HSE06@PBE predicts that ordered Hf0.5Zr0.5Cl4 (space group P2) (+0.75% shear strain between [100] and [010]) has a calculated lowest direct band-gap energy E_dir of 5.233 eV.
r2SCAN+D3(BJ) gives ordered In0.75Al0.25N (space group R3m) (-2% biaxial strain in the (10-10) plane) a calculated lowest direct band-gap energy E_dir of 0.482 eV.
GGA-PBE predicts that TiSi2O6 (space group C222) has a calculated lowest direct band-gap energy E_dir of 4.203 eV.
HSE03 gives ScGa2Al3N6 (space group P3m1) a calculated lowest direct band-gap energy E_dir of 3.885 eV.
HSE gives barium titanate (BaTiO3) (space group Amm2) a calculated lowest direct band-gap energy E_dir of 4.348 eV. When BaTiO3 (tetragonal, P4mm) is measured, the smallest direct gap is 3.05 eV (single crystal, 298 K, from k^2 extrapolation, optical absorption edge).
PBE+D3(BJ) gives Si3GeN4SeO (space group P1) (+1.5% biaxial strain in the (100) plane, other dimensions held) a calculated lowest direct band-gap energy E_dir of 3.619 eV.
PW91 gives MgGeO3 (space group C2/c) a calculated lowest direct band-gap energy E_dir of 3.157 eV. In the lab, MgGeO3 (Pbca) shows an optical gap of 5.68 eV (polycrystal, 295 K, diffuse reflectance).
HSE06@PBE gives ordered ZnSe0.5Te0.5 (space group P3m1) (+3% uniaxial strain along [0001], other dimensions held) a calculated lowest direct band-gap energy E_dir of 1.069 eV. When unstrained ZnSe0.5Te0.5 (alloy, F-43m) is measured, the band gap is 2.3 eV.
rev-vdW-DF2 gives boron phosphide (BP) (space group P-6m2) a calculated lowest direct band-gap energy E_dir of 0.802 eV. Experiment gives BP (F-43m) a smallest direct gap of 4.25 eV (film, photo- and electroreflectance).
GGA-PBE predicts that HgGa2S4 (space group Ama2) (-1.2% biaxial strain in the (001) plane) has a calculated lowest direct band-gap energy E_dir of 0.673 eV. In the lab, unstrained HgGa2S4 (thiogallate, I-4) shows a smallest direct gap of 2.84 eV (300 K, optical).
HSE gives W3MoS2Se6 (space group P3m1) a calculated lowest direct band-gap energy E_dir of 1.003 eV.
HSE06@PBE gives KAuO5 (space group Ibam) a calculated lowest direct band-gap energy E_dir of 3.042 eV.
r2SCAN+D3(BJ) predicts that Mg3Sb2 (space group P-3m1) has a calculated lowest direct band-gap energy E_dir of 1.786 eV.
HSE06@PBE gives ordered W0.75Mo0.25O3 (space group P4) (-0.5% biaxial strain in the (001) plane) a calculated lowest direct band-gap energy E_dir of 2.407 eV.
GW (G0W0@PBEsol) predicts that Sc2BiO4Cl (space group P4/mmm) has a calculated lowest direct band-gap energy E_dir of 3.966 eV.
PBE+D3(BJ) predicts that Cd4S3Se (space group P3m1) (-1.5% biaxial strain in the (0001) plane) has a calculated lowest direct band-gap energy E_dir of 0.762 eV.